| Formula | Symmetry | observed | Theory | Compressional wave velocity vp [km s⁻¹] | S-wave velocity VS [km s⁻¹] | Debye temperature θD [K] |
|---|---|---|---|---|---|---|
| rhombohedral Ni₃S₂ | R32 | - | r2SCAN+D4 | 6.06 | 3.20 | 451 |
| zinc-blende GaAs | - | longitudinal speed of sound = 5.12 km/s, transverse speed of sound = 3.35 km/s (300 K), Debye temperature = 360 K (zinc blende, calorimetric) | optB88-vdW | 4.75 | 2.81 | 321 |
| cubic HfRh | Pm3̄m | HfRh (phase not stated): Debye temperature = 270 K (calorimetric, annealed 3 h at 1600 °C, low-temperature specific heat) | rVV10 | 4.01 | 1.39 | 171 |
| Mn5Si3-type Zr5Si3 | P63/mcm | Debye temperature = 434 K (calorimetric, low-temperature specific heat) | vdW-DF-cx | 6.51 | 3.82 | 473 |
| tetragonal GdRh₂Si₂ | I4/mmm | - | r2SCAN+D4 | 5.97 | 3.47 | 450 |
| orthorhombic LuCoC₂ | Amm2 | Debye temperature = 444 K (orthorhombic CeNiC2-type, calorimetric, low temperature specific heat) | LDA | 6.01 | 3.40 | 505 |
| C40 VSi₂ | - | longitudinal speed of sound = 8.76 km/s (by ultrasonic measurement), transverse speed of sound = 5.535 km/s (ultrasonic), Debye temperature = 560 K (calorimetric) | revPBE | 8.88 | 5.61 | 782 |
| hexagonal Nd₃Ni₁₃B₂ | P6/mmm | Debye temperature = 285.9 K (calorimetric) | BEEF-vdW | 5.24 | 2.83 | 393 |
| half-Heusler TiCoSb | - | longitudinal speed of sound = 5.699 km/s, transverse speed of sound = 3.23 km/s (half-Heusler, ceramic), Debye temperature = 416 K (polycrystal, from elastic constants, from speeds of sound) | r2SCAN | 5.94 | 3.35 | 433 |
| tetragonal TlSe | - | Debye temperature = 180 K (tetragonal) | PBE+D3 | 2.33 | 1.29 | 139 |
| diamond cubic Si | - | longitudinal speed of sound = 9 km/s (anisotropic), transverse speed of sound = 5.4 km/s, Debye temperature = 647 K | MS2 | 9.18 | 5.53 | 667 |
| Laves phase RbBi₂ | - | Debye temperature = 127 K (single crystal, calorimetric, low-temperature specific heat) | MS2 | 2.51 | 1.20 | 122 |
| cubic KTaO₃ | - | Debye temperature = 594 K (cubic perovskite, from elastic constants, low-temperature limit) | revPBE+D3 | 7.21 | 4.27 | 596 |
| Cu3Au-type HfRh₃ | - | Debye temperature = 400 K (calorimetric, annealed 3 h at 1700 C) | MS2 | 5.64 | 3.18 | 427 |
| CrP4 | C2/c | - | LAK | 7.74 | 4.80 | 609 |
| fluorite-type CoSi2 | Fm-3m | Debye temperature = 520 K (calorimetric, low-temperature specific heat) | LAK | 7.47 | 3.75 | 530 |